Computed values

Mn2Ba2OSe2F2 (space group I4/mmm), (100) facet, 4.2 Å thick film; revTPSS; ionisation energy 4.11 eV
ilmenite-type lithium metatantalate (space group R-3), (11-20) facet, 5.3 Å thick film; PBE; ionisation energy 7.00 eV
rhombohedral GeSe (space group R3m), sheet, 1 layer; LDA (remark: doubtful); ionisation energy 5.83 eV; vs experiment: GeSe (orthorhombic (GeS-type, Pnma)): ionisation energy = 5.47 eV (photoemission)
germanium(II) sulfide (GeS) (space group R3m), (11-20) facet, 9.4 Å thick film; PBEsol; ionisation energy 4.69 eV; vs experiment: GeS (orthorhombic layered, Pnma): ionisation energy = 5.74 eV (XPS)
CsRbSe (space group P4/nmm), (100) surface, 5.7 Å film; PW91; ionisation energy 2.48 eV
chromium(III) oxide chloride (CrOCl) (space group Pmmn), freestanding sheet, 1-layer-thick film; vdW-DF-C09; ionisation energy 5.61 eV
titanium orthosilicate (TiSiO4) (space group Cmmm), (010) facet, 6.2 Å thick film; LDA; ionisation energy 8.04 eV
copper indium oxide (CuInO2) (space group P3m1), (11-20) facet, 7.0 Å thick film; PBE; ionisation energy 4.66 eV
wurtzite indium(III) nitride (space group P6_3mc), (10-10) facet, 15.3 Å thick film; r²SCAN+D3(BJ)-ATM; ionisation energy 5.22 eV
gallium monosulfide (GaS), freestanding sheet; HSE06@PBE; ionisation energy 6.77 eV
Sn3HfSe2S6, freestanding sheet; PBE; ionisation energy 6.56 eV
CuPt-ordered InAs0.5Sb0.5 (space group R3m), (11-20) facet, 9.1 Å thick film; revPBE; ionisation energy 4.65 eV
rock salt rubidium bromide (space group Fm-3m), (110) facet, 12.4 Å thick film; PBE0@PBE; ionisation energy 6.71 eV
magnesium metavanadate (MgV2O6) (space group C2/m), (010) facet, 3.5 Å thick film; r2SCAN; ionisation energy 7.78 eV
hafnium dioxide (HfO2) (space group Pbca), (001) facet, 15.2 Å thick film; r2SCAN; ionisation energy 7.54 eV
bismuth oxysulphide (Bi2O2S) (space group I4/mmm), (101) facet, 7.4 Å thick film; PBE; ionisation energy 4.96 eV
AlGa2As3 (space group Imm2), (100) facet, 10.2 Å thick film; vdW-DF-C09; ionisation energy 5.04 eV
Pt2HfSSe5 (space group Cm), freestanding sheet, 2-layer-thick film; vdW-DF-C09 (remark: doubtful: the cells may differ in a second way, such as a distortion that only some of them made, so their differences needn't come from the stated change); ionisation energy 5.44 eV
ordered MgS0.5Se0.5 (space group P3m1), (11-20) facet, 8.3 Å thick film; PBE; ionisation energy 6.37 eV
Zn2ScTe3H (space group P-6m2), (11-20) facet, 5.8 Å thick film; PBEsol; ionisation energy 5.16 eV
ordered In0.5Ga0.5N (space group R3m), (11-20) facet, 5.1 Å thick film; HSE06@PBE; ionisation energy 5.95 eV
In4TeSe2S, freestanding sheet; PBE0@PBE (remark: doubtful); ionisation energy 6.69 eV
Zn2SrN2 (space group P-3m1), (11-20) facet, 5.4 Å thick film; PBE+D3; ionisation energy 3.33 eV
ordered In0.5Al0.5N, slab cut parallel to the (010) plane, film thickness ~12 Å, plane indexed on the ordered lattice, Ga replacing the outermost In atoms; PBE; ionisation energy 5.50 eV
NbTaMgO6 (space group P-42_1m), (100) facet, 7.1 Å thick film; PBEsol; ionisation energy 7.93 eV
PtNiO4 (space group P2/m), freestanding sheet, 2-layer-thick film; PBE; ionisation energy 7.33 eV
phenacite-type germanium(IV) nitride, (0001) facet, 7.7 Å thick film; HSE06@PBE; ionisation energy 6.82 eV
ordered In0.5Ga0.5As (space group Cm), (010) facet, 6.3 Å thick film; PBE; ionisation energy 4.96 eV
zinc blende ZnTe, (110) facet, 4.4 Å thick film; PBE+D3; ionisation energy 5.36 eV; vs experiment: ionisation energy = 5.76 eV ((110) face)
β-gallia, (100) facet, 6.0 Å thick film; r2SCAN; ionisation energy 7.35 eV
Ge2N2O, slab cut parallel to the (110) plane, roughly 9 Å in thickness, outermost N sites occupied by P; PBE; ionisation energy 5.51 eV
rhombohedral lanthanum oxide fluoride (space group R-3m), (0001) facet, 6.7 Å thick film; r2SCAN; ionisation energy 5.78 eV